Computed values

BiPO4 (Cmcm) | PBEsol | calculated band-gap energy 3.76 eV; vs experiment: BiPO4 (phase not stated): band gap = 3.85 eV
GaAlN2 (P3m1, #156) | GW (G0W0@PBE) | calculated band-gap energy 3.82 eV
Sn4S5TeSe2 (Cm) | r²SCAN | calculated band-gap energy 0.33 eV
Mo4S6TeSe, freestanding sheet, +3% equibiaxial in-plane strain | PBE | calculated band-gap energy 1.11 eV
tungsten triselenide (P4/mbm, #127) | HSE06@PBE | calculated band-gap energy 0.87 eV
AgCu2Sn (Fm-3m), +1.5% biaxial strain in the (111) plane | PBE | calculated band-gap energy 0.00 eV
PbSi3C4 (Pmm2, #25) | GW (G0W0@PBE) | calculated band-gap energy 1.28 eV
SnGeSi10 (Cm), -1% biaxial strain in the (100) plane | GLLB-SC | calculated band-gap energy 0.84 eV
SiGe3O8 (Immm, #71), +3% isotropic strain within the (001) plane | LDA | calculated band-gap energy 1.45 eV
Zn3S2Se (P3m1), at 3 GPa | HSE06@PBE | calculated band-gap energy 2.85 eV
Ga4AlP5 (R3m) | LAK | calculated band-gap energy 2.26 eV
ZnCdC2O6 (R-3) | PBEsol | calculated band-gap energy 3.29 eV
In6Se7 (P21/m), +2.4% biaxial strain in the (001) plane | PBEsol | calculated band-gap energy 0.00 eV; vs experiment: unstrained In6Se7 (P21/m): band gap = 0.52 eV (thermal activation of intrinsic conductivity)
BaSr2Ti3O9 (P-3m1, #164), -1% isotropic strain within the (11-20) plane | HSE06 | calculated band-gap energy 3.31 eV
EuSrAsI (R3m, #160), +6.75% shear deformation between [1-100] and [0001] | HSEsol | calculated band-gap energy 0.96 eV
Ag5NiSn2 (Pm, #6), +0.5% isotropic strain within the (100) plane | PBE | calculated band-gap energy 0.00 eV
Sn4SiC3 (Pmm2, #25), pressurized to 2 GPa | r²SCAN+rVV10 | calculated band-gap energy 0.00 eV
NiMoP (P-62m, #189) | PBE | calculated band-gap energy 0.00 eV; vs experiment: band gap = 0 eV (Fe2P type, a metal, no gap)
ScGa2AlO6 (R3, #146), +2.4% uniaxial strain parallel to [0001] | GW (G0W0@PBEsol) | calculated band-gap energy 6.02 eV
Mg4CdZnAs4 (Pm, #6), -1% isotropic strain within the (100) plane | HSE06@PBE | calculated band-gap energy 0.98 eV
NaH6TeO6F (R3, #146) | r²SCAN | calculated band-gap energy 4.19 eV
ScInN2 (P4/mmm), -1% uniaxial strain along [001] | LDA | calculated band-gap energy 0.60 eV
Nb8C3N5 (Pmmm, #47) | PBE | calculated band-gap energy 0.00 eV
trigonal tellurium, +1% isotropic strain within the (0001) plane | GW (G0W0@PBEsol) | calculated band-gap energy 0.52 eV; vs experiment: unstrained Te (P3121): band gap = 0.33 eV